Calculated properties

| Compound | Space group | Case | Theory | Remark | Theoretical band-gap energy [eV] | experiment |
|---|---|---|---|---|---|---|
| monoclinic LuAP | Cm | - | DFT-r2SCAN | - | 2.9 | - |
| tetragonal Al2PAs | P-4m2 | on the lattice of Ga2PAs | DFT-PBE | - | 1.3 | - |
| trigonal Al3PAsSb | P3m1 | on the lattice of Ga3PAsSb | r2SCAN0 | - | 1.9 | - |
| tetragonal InTlSe2 | I4/mcm | - | DFT-PBEsol | - | 0.0 | band gap 1.12 eV (thermal gap from electrical transport) |
| cubic Cd3ZnS4 | P-43m | - | HSE06@PBE | - | 2.1 | - |
| trigonal InGaSb2 | P3m1 | -3% uniaxial strain along [0001] | DFT-PBE | - | 0.0 | unstrained Ga0.5In0.5Sb (alloy, F-43m): band gap 0.43 eV |
| Rb2PtCl6 | Fm-3m | on the lattice of K2PtCl6 | HSE06@PBE | - | 3.1 | - |
| antifluorite Na2S | Fm-3m | +0.8% biaxial strain in the (001) plane | GW (G₀W₀@PBE) | - | 4.1 | - |
| tetragonal SrCaPBr | P4/mmm | - | rSCAN | doubtful: the gap is so narrow that the bands may be crossed or inverted | 0.1 | - |
| 1T-zirconium diselenide | P-3m1 | - | DFT-HSE06 | - | 0.8 | band gap 1.2 eV |
| monoclinic silicon dioxide | C2 | +1.2% shear strain between [100] and [010] | DFT-PBEsol | - | 5.7 | unstrained SiO2 (quartz, P3121): band gap 9.0 eV (approximate) |
| cubic CuCd | Pm-3m | - | optB88-vdW | - | 0.0 | - |
| trigonal GeSi3 | P3m1 | at 4 GPa | DFT-HSE06 | - | 0.8 | - |
| rhombohedral Ta6NbC7 | R-3m | -1% biaxial strain in the (0001) plane | DFT-PBEsol | - | 0.0 | - |
| trigonal Ga3Al3P5Sb | P3m1 | - | DFT-HSE06 | - | 0.4 | - |
| MgGeBr6 | - | ultrathin sheet | HSE06@PBE | - | 2.7 | - |